sodium lithium tungsten oxide Na3LiWO5 [#2] | N12-SX | calculated minimum direct band gap 5.335 eV
rubidium chloride RbCl2 [#139], (100) slab, slab thickness = 4.5 Å | HISS | calculated minimum direct band gap 4.626 eV
AsOYZn [#166], (11-20) slab, slab thickness = 5.9 Å | r2SCAN+D3(BJ)-ATM | calculated minimum direct band gap 1.446 eV; vs experimental value: bulk AsOYZn (P4/nmm): band gap 1.9 eV (optical)
francium indium oxide FrInO2 [#122], (110) slab, slab thickness = 20.2 Å | HISS | calculated minimum direct band gap 3.513 eV
CaPtH4 [Immm], (100) surface, 11.6 Å film | HISS | calculated minimum direct band gap 2.669 eV
lead cadmium tin telluride PbCdSn2Te4 [#12] | HSE06 | calculated minimum direct band gap 1.045 eV
HgPoSe2 [#12], sheet, 1L | HSE06+D3 | calculated minimum direct band gap 2.242 eV | reciprocal of the direction-averaged inverse hole effective mass 2.517 m₀
barium silver fluoride BaAgF5 [#2] | r²SCAN | calculated minimum direct band gap 1.672 eV